Calculated properties

Crystal, Symmetry, Case, Method, Remark, Result, experiment
KAg3Se2, C2/m, "neutral Se vacancy (site 2 of 2), 36-atom cell, from the pure elements", vdW-DF-C09, doubtful: it includes the strain energy of another functional's geometry, defect formation energy 2.24 eV, -
Br₄Cs₆O, R3̄c, -, r²SCAN, -, volume 43.5 Å³ per atom, -
CuLaO₄Sr, I4mm, "neutral Vac_La, 35-atom cell, μ_i = μ_i(pure element)", MACE-MPA-0 (machine-learned potential), -, defect formation energy 9.80 eV, -
ordered AlP₀.₅As₀.₅, Pmn2₁, -, r²SCAN, -, lattice constant a 3.932 Å; lattice constant b 6.812 Å; lattice constant c 6.462 Å; density 3.067 g/cm³; mean distance to the nearest neighbour 2.391 Å; shortest distance between two atoms 2.370 Å, -
LaLiOS, P4/nmm, "Hf_La, Hf doping level: 12.5%", PBE, -, net spin moment of the cell 1.001 μB, -
B3 beryllium monosulfide(110) surface, -, thickness t = 15.5 Å, WC, -, theoretical smallest direct gap 4.440 eV, -
ordered W₀.₅Mo₀.₅O₃, Pm, "ultrathin sheet, 1 ML", LDA, doubtful, ionization potential 8.47 eV, -
zinc blende gallium mononitride(110) surface, -, thickness t = 9.7 Å, BLYP, -, electron affinity 4.13 eV, "GaN (wurtzite, P63mc): electron affinity = 4.1 eV (298 K)"
wurtzite zinc monoselenide(101̄0) surface, -, thickness t = 7.0 Å, PBE, -, surface energy 0.27 J/m², "ZnSe (F-43m): surface energy = 0.6 J/m² ((110) face, fracture energy, fracture experiments)"
C₂Hf₃N₂Ti, P4mm, -, PET-OMAD-S (machine-learned potential), -, energy of formation -1.48 eV per atom, -
rock-salt LuS, Fm-3m, "(110) surface, 11.3 Å film", PBE+D3(BJ), doubtful, density of states within about 0.2 eV of the Fermi level 0.466 states/eV per atom, -
LuF₃ (lutetium(III) fluoride), P3̄c1, "neutral Vac_F (next to 9 F and 3 Lu), 24-atom supercell, F-rich conditions", SevenNet-0 (machine-learned potential), -, defect formation energy 5.24 eV, -
PtTe₂ (platinum ditelluride), C2/m, -, PBE+D3(BJ), -, "density of states within about 0.4 eV of the Fermi level 0.385 states/eV per atom; Drude plasma energy (mean over directions) 4.957 eV; resistivity times mean free path, ρλ (mean over directions) 15.35 10⁻¹⁶ Ω m²", "PtTe2 (P-3m1): plasma energy = 3.43 eV (in the basal plane, at 10 K, from infrared reflectivity, on a single crystal)"
LuOs₂, P6₃/mmc, -, PBE, -, energy of formation -0.34 eV per atom, -
MoS₄Ti, P6̄m2, "N_S (next to 3 Ti), on 1 of 16 sublattice sites", PBE+D3(BJ), -, lattice constant a 3.223 Å; lattice constant c 11.91 Å; mean distance from the doped site to its 3 nearest neighbours 1.919 Å; change in volume per atom 0.586 %, -
Al₃GaIn₂N₆, P3m1, "S_N (site 4 of 6), on 1 of 18 sublattice sites", r2SCAN+D3(BJ)-ATM, doubtful: it includes the strain energy of another functional's geometry, substitution energy 1.97 eV, -